Formula & Symmetry & Method & Calculated band gap [eV] & observed \\
\hline
ordered Hf₀.₅Zr₀.₅S₂ & P-4m2 & DFT (LDA) & 0.54 & - \\
Cs₂LiYCl₆ & I4/mmm & hybrid DFT (HSE06) & 6.38 & Cs2LiYCl6 (Fm-3m): band gap = 7.5 eV (estimate from optical spectroscopy) \\